formula; space group; system; observed; theory; remark; result
Ti2SnGeO8; Cmmm; -; -; GW (G0W0 from r2SCAN); -; calculated band gap 3.2 eV
In3AlAs3Sb; Pmm2; -; -; BEEF-vdW; -; formation energy -0.2 eV per atom
ordered AlAs0.4Sb0.6; R3m; -; -; PET-OMAD-S (machine-learned potential); -; bulk modulus 56 GPa
3R-WS2; R3m; +0.5% uniaxial strain along [11-20]; unstrained WS2 (P63/mmc): thermal conductivity 53 W/(m K) (bilayer), thermal conductivity 124 W/(m K) (in the basal plane, 295 K), thermal conductivity 2.9 W/(m K) (along c, 295 K, frequency-domain thermoreflectance); rev-vdW-DF2; -; "lowest optical phonon at the zone centre (negative if imaginary) 290.2 cm⁻¹; mean lattice thermal conductivity at 300 K 117.2 W/(m K); lattice thermal conductivity across the c axis at 300 K 174.2 W/(m K); lattice thermal conductivity along the c axis at 300 K 3.196 W/(m K); mean lattice thermal conductivity at 300 K with a single isotope of each element 159.0 W/(m K)"
In3SeS; P2/m; -; -; r2SCAN+SOC; -; formation energy -0.5 eV per atom
MgV2F6; C2/m; -; -; DFT (LDA); not the ground state; largest spin moment on one atom 3.049 μB
YAg5; F-43m; -; -; r2SCAN-L; -; volume 20 Å³ per atom
tricarbon disulfide; Cmce; at 2 GPa; -; HSE06+D3; -; calculated smallest direct gap 2.288 eV
LuGeBi; Cmcm; -; -; DFT-PBEsol; -; "density of states within about 0.2 eV of the Fermi level 0.388 states/eV per atom; shear modulus (Hill average) 36.05 GPa; Young's modulus (Hill average) 92.45 GPa; Poisson's ratio (Hill average) 0.282; longitudinal speed of sound in a polycrystal 3.338 km/s; transverse speed of sound in a polycrystal 1.839 km/s"
Cd4ZnSe2Te3; Imm2; -; -; r2SCAN+rVV10; -; formation energy -0.6 eV per atom
Mg2LaPtGa; I4mm; -; -; PET-MAD-S 1.6 (machine-learned potential); -; "shear modulus (Hill average) 19.71 GPa; Young's modulus (Hill average) 54.18 GPa; elastic constant C11 89.74 GPa; elastic constant C12 64.02 GPa; elastic constant C13 60.08 GPa; elastic constant C33 100.4 GPa"
SiSTe; R-3m; -0.75% biaxial strain in the (0001) plane; -; r2SCAN+D3(BJ); -; lowest optical phonon at the zone centre (negative if imaginary) 23.75 cm⁻¹
CsScS2O8; P-3m1; -; -; DFT (LDA); -; volume 16 Å³ per atom
Sn3C; R-3m; -; -; rVV10; -; density of states within about 0.2 eV of the Fermi level 0.393 states/eV per atom
GdCuMnGe2; I-4m2; -3.6% biaxial strain in the (100) plane; -; hybrid DFT (HSE06); -; volume 17 Å³ per atom
V4CrMn; P4/mmm; -; -; DFT (r2SCAN); -; "lattice constant a 2.890 Å; lattice constant c 8.851 Å; density 6.980 g/cm³; mean distance to the nearest neighbour 2.485 Å"
KNaCdSe2; I-4m2; -; -; WC; -; calculated smallest direct gap 0.995 eV
V2Ag3Zn; P4/mmm; on the lattice of V2Pt3Zn; -; v2-sregTM; -; density of states within about 0.2 eV of the Fermi level 0.936 states/eV per atom
TiZn2; P-3m1; -; -; optB86b-vdW; -; density of states within about 0.2 eV of the Fermi level 0.612 states/eV per atom
Cd2AgZn; P4mm; -; -; DFT (r2SCAN); -; "density 9.036 g/cm³; mean distance to the nearest neighbour 2.806 Å; lattice constant a 3.136 Å; lattice constant c 7.440 Å; mean distance from the Cd site to its first shell of neighbours 3.053 Å"
RbCdAsBr3Cl3; P1; -; -; PET-OMAD-S (machine-learned potential); without LO-TO splitting; highest zone-center phonon frequency 236 cm⁻¹
Nd2AuZnSi2; P-6m2; at 6 GPa; -; PBEsol+U; -; "density of states within about 0.2 eV of the Fermi level 0.613 states/eV per atom; spin polarisation near the Fermi level 10.32 %; largest spin moment on one atom 2.944 μB"
TiCoSi; P-62m; -1.2% uniaxial strain along [11-20]; -; DFT (r2SCAN); -; "lattice constant a 5.963 Å; lattice constant c 3.721 Å; density 5.907 g/cm³; mean distance to the nearest neighbour 2.387 Å; shortest distance from Si to its first shell of neighbours 2.291 Å; longest distance from Si to its first shell of neighbours 2.600 Å"
Nb3Ru4Cu; I4/mmm; -1.2% biaxial strain in the (001) plane; -; hybrid DFT (HSE06); -; calculated band gap 0.0 eV
InAl3NSb3; R3m; -; -; DFT (r2SCAN); -; lowest optical phonon at the zone centre (negative if imaginary) 53.08 cm⁻¹
distrontium silicate; I4/mmm; -; -; DFT (r2SCAN); -; volume 12 Å³ per atom
FrRbLuInI6; F-43m; -; -; HLE16; -; hole mass (harmonic mean over directions) 0.591 m_e
La2InSn; P4/mmm; on the lattice of La2InGa; -; DFT (r2SCAN); -; "density of states within about 0.2 eV of the Fermi level 0.959 states/eV per atom; mean Fermi velocity 3.525 10⁵ m/s"
ZrAu; P4/mmm; -; -; hybrid DFT (HSE06); -; calculated band gap 0.0 eV
molybdenum oxide tetrachloride; I4; -; -; HSE06+D3(BJ); -; calculated band gap 2.3 eV
CoV; Pm-3m; -; -; DFT-PBEsol; -; "density of states within about 0.4 eV of the Fermi level 1.220 states/eV per atom; spin polarisation near the Fermi level 44.48 %; largest spin moment on one atom 1.215 μB"
CsKGe2F6; Pm; -; -; DFT (r2SCAN); -; "mean electronic relative permittivity 2.364; long-wavelength refractive index (mean over directions) 1.538"